{"formula": "NbSiAs", "sg": "P4/nmm, #129", "xc": "r2SCAN", "formation energy from the elements [eV atom⁻¹]": -0.7}
{"formula": "tetragonal zircon bismuth vanadate", "xc": "MACE-MPA-0 (machine-learned potential)", "cell volume per atom [A^3/atom]": 15, "lab value": "volume = 14.63 Å³/atom (diffraction)"}
{"formula": "CoMgSb", "sg": "F-43m, #216", "xc": "HSE06", "DOS within ~0.2 eV of EF [states/eV per atom]": 0.597, "Fermi-surface average of vF [10⁵ m/s]": 6.771, "polycrystalline shear modulus in the Voigt-Reuss-Hill approximation [GPa]": 48.53, "aggregate Young's modulus Y (VRH) [GPa]": 125.2, "elastic tensor component C11 [GPa]": 171.8, "elastic tensor component C12 [GPa]": 62.86}
{"formula": "TiCoNiAl", "sg": "Pmmm, #47", "xc": "HISS", "calculated energy gap [eV]": 0.0}